Calculated properties

Q: What does r2SCAN meta-GGA give for YBi2Cu3O6 (#12) (remark: doubtful: the cell and its end members may not have kept one structure)?
A: The mixing enthalpy with respect to R-3m YCuO2 and R-3m BiCuO2 is -9.834 meV atom⁻¹.

Task: estimate the MACE-MPA-0 (machine-learned potential) result for ZrCoBi (F-43m).
Answer: Hill-averaged shear modulus GH 66.86 GPa, modulus of elasticity (Hill average) 174.7 GPa, c11 265.5 GPa, c12 92.62 GPa, c44 56.27 GPa and Poisson's ratio (Hill) 0.306
Experiment gives it a Poisson's ratio of 0.278 (polycrystal, 295 K, ultrasonic speeds of sound).

Q: What does r2SCAN meta-GGA give for a neutral Si vacancy (site 4 of 7) in Sn2Ge3Si7 (Pm) (24-atom cell)?
A: The average nearest-neighbor outward relaxation at the defect site is -0.262 Å and the maximum host-atom displacement is 0.338 Å.

Q: What does r2SCAN meta-GGA give for Mg2Y2Rh4SnSi3 (Cm)?
A: The volume per atom is 17.6 Å3/atom.

Task: estimate the r²SCAN+D4 result for the (010) surface of B3NPAs (Cm) (7.4 Å film).
Answer: specific surface energy 0.13 J/m²

Task: estimate the HSE06 hybrid DFT result for Sr2In3Bi2(110) (#12) (4.7 Å film) (remark: doubtful).
Answer: mean density of states in a window of roughly ±0.2 eV centred on EF 0.331 states/eV per atom

Q: What does r2SCAN meta-GGA give for Hf4Mn (I4/m)?
A: The unit cell dimension a is 7.805 Å and the c is 3.231 Å.

Q: What does HSE06 hybrid DFT give for ordered LaPtSb0.5P0.5 (#156)?
A: The theoretical band gap Eg is 0.00 eV.

Q: What does r2SCAN meta-GGA give for Mg5Cu (#189)?
A: The formation enthalpy is 0.03 eV/atom.

Q: What does HISS give for Ti3B3N(001) (#63) (4.5 Å film)?
A: The mean density of states in a window of roughly ±0.2 eV centred on EF is 0.319 states/eV per atom.

Task: estimate the HSEsol result for CuIn3(010) (#11) (11.8 Å film).
Answer: theoretical band gap Eg 0.00 eV

Q: What does HSE12s give for the (11-20) surface of Sc3Zn2Ga (P-3m1) (4.7 Å film)?
A: The workfunction is 3.73 eV.

Task: estimate the HSE06 hybrid DFT result for a neutral Zn-site vacancy (V_Zn) in Sc4RhZnGa2 (#166) (32-atom cell).
Answer: mean density of states in a window of roughly ±0.4 eV centred on EF 0.431 states/eV per atom

Task: estimate the PET-OMAD-S (machine-learned potential) result for Zr3TiPt4Pd8 (I4/mmm).
Answer: volume per atom 15.4 Å3/atom

Task: estimate the r2SCAN meta-GGA result for SnGeBi2Se5(010) (#8) (8.7 Å film).
Answer: ionisation energy 4.81 eV

Q: What does HSE06+D3(BJ) give for a neutral Se interstitial in CaCu2Sb2O4Se2 (I4/mmm) (44-atom cell)?
A: The mean density of states in a window of roughly ±0.4 eV centred on EF is 0.207 states/eV per atom.

Task: estimate the HSE06 hybrid DFT result for SrSbAsO6(11-20) (#149) (10.2 Å film).
Answer: ionisation energy 8.30 eV

Q: What does r2SCAN meta-GGA give for TiV2N(100) (#129) (7.5 Å film)?
A: The mean density of states in a window of roughly ±0.2 eV centred on EF is 0.916 states/eV per atom.

Q: What does OFR2 give for a neutral Mg vacancy (site 4 of 4) in Mg3Y2 (P4/mmm) (40-atom cell, Y-rich) (remark: doubtful: it includes the strain energy of another functional's geometry)?
A: The E_form is 1.60 eV.

Task: estimate the r2SCAN meta-GGA result for a film, in (110) orientation, of Co4Ni (about 8 Å thick ({210} on the underlying cubic axes)).
Answer: total magnetic moment per atom 1.66 μ_B/atom

Q: What does r2SCAN meta-GGA give for a neutral Au vacancy (site 3 of 3) in La2Au4GaSi3 (P-4m2) (30-atom cell)?
A: The mean density of states in a window of roughly ±0.4 eV centred on EF is 0.378 states/eV per atom.

Q: What does vdW-DF-cx give for a neutral Pd vacancy in Rh2PdSn (I4/mmm) (32-atom cell)?
A: The mean density of states in a window of roughly ±0.4 eV centred on EF is 1.088 states/eV per atom.

Q: What does HSE06 hybrid DFT give for Ba2OHI(100) (#12) (18.2 Å film)?
A: The theoretical smallest valence-to-conduction band gap at the same k-point is 4.067 eV.

Q: What does GGA-PBEsol give for Ba2FeTaO6 (P4/mmm) (remark: not the ground state)?
A: The mean density of states in a window of roughly ±0.4 eV centred on EF is 0.214 states/eV per atom, the spin polarisation near the Fermi level is -43.19 % and the maximum spin magnetic moment on a single atom is 3.251 Bohr magnetons.

Q: What does DFT-LDA give for Ca3SeC3(11-20) (#187) (10.1 Å film) (remark: doubtful: it includes the strain energy of another functional's geometry)?
A: The specific surface energy is 1.02 J/m².

Task: estimate the r2SCAN meta-GGA result for MnPtSe3S (Pm) (remark: doubtful: it includes the strain energy of another functional's geometry).
Answer: mixing enthalpy with respect to P2/m MnPtSe4 and P2/m MnPtS4 4.731 meV atom⁻¹

Task: estimate the vdW-DF-C09 result for Bi at the Mo position (Bi_Mo) (site 4 of 4) in ordered MoS1.5Te0.5 (#25) (1 in 8) (remark: doubtful: it includes the strain energy of another functional's geometry).
Answer: substitutional energy 5.33 eV

Task: estimate the r²SCAN+SOC result for orthorhombic dimolybdenum carbide(110) (11.1 Å film) (remark: doubtful: it includes the strain energy of another functional's geometry).
Answer: specific surface energy 2.99 J/m²

Task: estimate the HSE06 hybrid DFT result for Mn at the Ti position (Mn_Ti) in TiNb6Ga (#38) (1 in 4).
Answer: substitutional energy 2.16 eV

Q: What does GGA-PBEsol give for In substituting for Sb in TiNb2Sb (P42/mmc) (1 in 8)?
A: The substitutional energy is 1.29 eV.

Task: estimate the GGA-PBEsol result for Ta2MoCo(110) (#123) (8.9 Å film).
Answer: mean density of states in a window of roughly ±0.2 eV centred on EF 0.803 states/eV per atom

Q: What does SCAN give for the (11-20) surface of CsRhSe2 (R3m) (3.9 Å film) (remark: doubtful: it includes the strain energy of another functional's geometry)?
A: The specific surface energy is 0.38 J/m².